According to HSE06, VCrIr3Mn3 (P-6m2) (-1% uniaxial strain along [11-20]) (remark: doubtful: the cells may differ in a second way, such as a distortion that only some of them made, so their differences needn't come from the stated change) has an average volume per atom of 12 Å3/atom.
According to N12, LaPtGa3 (I4mm) has an average volume per atom of 19 Å3/atom.
At the WC level, Ti6Cd2Cu (Fmmm) shows an average volume per atom of 17 Å3/atom.
At the PBEsol level, Mg2PtSi2 (P4/mbm) shows an average volume per atom of 17 Å3/atom.
According to PBEsol, MoPd6Zn (P4/mmm) has an average volume per atom of 14 Å3/atom.
According to SevenNet-0 (machine-learned potential), NbRhPtCu (I-4m2) has an average volume per atom of 15 Å3/atom.
At the SOGGA11 level, Mg3Sc4Ru (P4/mmm) shows an average volume per atom of 23 Å3/atom.
According to PBEsol, TaNi3 (Pm-3m) has an average volume per atom of 12 Å3/atom. Measurements on TaNi3 (Pmmn) find a volume of 12.22 Å³/atom (diffraction).
At the AM05 level, IrRhZnSn (F-43m) shows an average volume per atom of 15 Å3/atom.
At the rVV10 level, Hg4Br5ClI2 (Fmm2) shows an average volume per atom of 35 Å3/atom.
According to PET-OMat-S+D3(BJ) (machine-learned potential), Sr3Ca3GeO8 (C2/m) (-1.5% biaxial strain in the (001) plane) has an average volume per atom of 15 Å3/atom.
According to SCAN+rVV10, stannite-type Cu2CdSiTe4 has an average volume per atom of 27 Å3/atom.
At the LDA level, InAl3P3Sb (P3m1) shows an average volume per atom of 23 Å3/atom.
At the MACE-MPA-0 (machine-learned potential) level, MgSc2Pd3 (P4/mmm) (under 2.5 GPa pressure) shows an average volume per atom of 17 Å3/atom.
According to r2SCAN, MgLaAg2Al (I-4m2) has an average volume per atom of 23 Å3/atom.
According to PBEsol, NiAgAl (Cmcm) has an average volume per atom of 14 Å3/atom.